Q: What does PBEsol give for cubic Cs2NaTlF6 (space group Fm-3m)?
A: The static dielectric constant is 8.8.

Task: estimate the PBEsol result for rhombohedral LuInSe2 (space group R3m).
Answer: lowest optical phonon at the zone centre (negative if imaginary) 47.85 cm⁻¹

Task: estimate the LDA result for rhombohedral FrFeF6 (space group R-3).
Answer: formation energy -2.31 eV/atom

Q: What does PBEsol give for rhombohedral Mg6BeSe3Te4 (space group R3m)?
A: The volume is 28.5 Å³/atom.

Task: estimate the MACE-MPA-0 (machine-learned potential) result for tetragonal Hf4RhIn (space group P4/mmm) (remark: without LO-TO splitting).
Answer: highest zone-center phonon 153 cm-1

Task: estimate the PBEsol result for orthorhombic CsAlS2 (space group Ama2).
Answer: static dielectric constant 8.1

Task: estimate the PBEsol result for tetragonal BaAuZn2Si (space group I4mm).
Answer: formation energy -0.43 eV/atom

Task: estimate the LDA (VWN) result for tetragonal La5PdSn2 (space group I4/mmm) (remark: doubtful: it includes the strain energy of another functional's geometry).
Answer: energy of mixing from Pd3Sn and La3Sn in the Pm-3m structure 17.78 meV/atom

Task: estimate the r²SCAN+D3(BJ)-ATM result for tetragonal ordered LiI0.25Cl0.25Br0.5 (space group I-4).
Answer: electron effective mass 0.46 m_e

Task: estimate the N12 result for trigonal ordered In0.25Al0.75Sb0.25As0.75 (space group P3m1).
Answer: calculated smallest direct gap 0.528 eV

Q: What does LDA give for CuInS2 (space group R3m)?
A: The formation energy is -0.53 eV/atom.
In experiments on CuInS2 (I-42d), the formation enthalpy is -0.5744 eV/atom.

Q: What does HSE06 give for hexagonal Zr2S (space group P63/mmc)?
A: The volume is 20.1 Å³/atom.